First-principles data

We ran r2SCAN on SnSi2C3 in P3m1 (remark: doubtful: it includes the strain energy of another functional's geometry) and found that its formation energy per atom is 0.6 eV atom⁻¹.
We ran PBE+U on Cr3 Mn4 O12 Sr1 in Im-3, no. 204 and found that its average volume per atom is 11 Å^3/atom.
When Ti3Sn in Pm-3m is calculated with PBE, the computed electronic band gap is 0.0 eV.
We ran PET-OMat-S (machine-learned potential) on O8 Ru1 V3 in Pmmm, no. 47 (remark: doubtful: it relaxed to a cell whose proportions differ from the given one's by over 8%; without LO-TO splitting) and found that its ω_max(Γ) is 780 cm^-1.
When Li1 S1 Se1 V1 in Cm, no. 8 is calculated with PBEsol, the formation energy per atom is -1.0 eV atom⁻¹.
When Ni1 Pd1 in P-6m2, no. 187 is calculated with PBE, the formation energy per atom is 0.1 eV atom⁻¹.
When rock-salt quicklime in Fm-3m, no. 225 is calculated with PBEsol+D3(BJ), the computed electronic band gap is 3.5 eV. In the lab, it shows an optical gap of 6.9 eV (at an unstated temperature).
When an isolated sheet of Cd1 Se1 Sn1 Te1 is calculated with LDA, the D(E) averaged from about 0.2 eV below to about 0.2 eV above EF is 0.231 states/eV per atom.